InV2N (P63/mmc); GGA-PBEsol; cell volume per atom 12.8 Å³/atom
Ga2AuBaSi (I4mm); MS-PBEl; cell volume per atom 21.9 Å³/atom
CuAl2-type In2Ag; HSE06 hybrid DFT; cell volume per atom 22.7 Å³/atom; vs observed: volume 22.17 Å³/atom (diffraction)
ScSeCl (P63mc); r2SCAN+D3(BJ)-ATM; cell volume per atom 25.0 Å³/atom
CsZn4P2As (P4/mmm); DFT-LDA; cell volume per atom 20.7 Å³/atom
Tl2MgCa (Fm-3m); SevenNet-l3i5 (machine-learned potential); cell volume per atom 26.9 Å³/atom
CoI3 (R-3), at 4.5 GPa; vdW-DF-cx; cell volume per atom 26.2 Å³/atom
AlBN2 (R3m), +0.75% uniaxial strain along [0001]; r2SCAN meta-GGA; cell volume per atom 8.2 Å³/atom
ZnCd2Be2Te5 (R3m); r2SCAN meta-GGA; cell volume per atom 28.7 Å³/atom
Ga5N4 (R-3m); rVV10; cell volume per atom 11.2 Å³/atom
Ga2Cu2ScY (P-3m1); HSEsol; cell volume per atom 17.5 Å³/atom
Li2BaTiO4 (I-42m); MACE-MPA-0 (machine-learned potential); cell volume per atom 13.8 Å³/atom
RuW2Ta2 (I4/mmm); r2SCAN meta-GGA; cell volume per atom 16.2 Å³/atom
ReTiMoS6 (P3m1); rVV10; cell volume per atom 18.6 Å³/atom
HfSn2GeN4 (Cm); PET-MAD-S 1.6 (machine-learned potential); cell volume per atom 15.3 Å³/atom
GaTiSi (Cmcm), -2.4% biaxial strain in the (001) plane; SevenNet-0 (machine-learned potential); cell volume per atom 14.9 Å³/atom